Simulation summary

Ga4InP5 (R3m, No. 160) was studied in DFT-PBEsol, where its atomic volume equals 21 Å^3/atom. Within r2SCAN+D3(BJ), Ag2AsO8PSr2 (Amm2, No. 38) is found to have an atomic volume of 14 Å^3/atom. Within MACE-MPA-0 (machine-learned potential), CuGdOSe (P4/nmm, No. 129) (+0.75% uniaxial deformation along [100]) is found to have an atomic volume of 17 Å^3/atom. Measurements on unstrained BMo (I41/amd) find a volume of 10.23 Å³/atom (diffraction). orthorhombic BMo (under biaxial strain of +2.4% in the (100) plane) was studied in DFT-PBEsol, where its atomic volume equals 10 Å^3/atom.